Computed values

Q: What does WC+SOC give for AuIn2 (Fm-3m) (ε_biax = +3% in the (111) plane)?
A: The electronic DOS in a window of about ±0.2 eV centered on the Fermi energy is 0.359 states/eV per atom and the ⟨v_F⟩ is 10.89 10⁵ m/s.

Q: What does DFT (PBE) give for Ba (Im-3m) (at 3 GPa) (remark: doubtful)?
A: The electronic DOS in a window of about ±0.2 eV centered on the Fermi energy is 1.124 states/eV per atom.

Q: What does r2SCAN meta-GGA give for CSi7 (P3m1)?
A: The electronic DOS in a window of about ±0.2 eV centered on the Fermi energy is 0.093 states/eV per atom.

Task: estimate the PET-OMat-S (machine-learned potential) result for SrCdGe (P-6m2) (remark: without LO-TO splitting).
Answer: top zone-centre optical mode 183 cm^-1

Task: estimate the GFN1-xTB (tight binding) result for Ga2AlAs3 (I-4m2) (remark: without LO-TO splitting).
Answer: top zone-centre optical mode 334 cm^-1

Q: What does DFT (PBEsol) give for ZrVC (R3m) (on the lattice of ZrTiC)?
A: The theoretical electronic band gap is 0.00 eV.

Q: What does optB88-vdW give for CsCl-type ScAu (remark: without LO-TO splitting)?
A: The top zone-centre optical mode is 139 cm^-1.

Task: estimate the PET-OMAD-S (machine-learned potential) result for L10 AuCu (P4/mmm).
Answer: average volume per atom 14.2 Å³/atom
As measured, it has a volume of 14.39 Å³/atom (diffraction).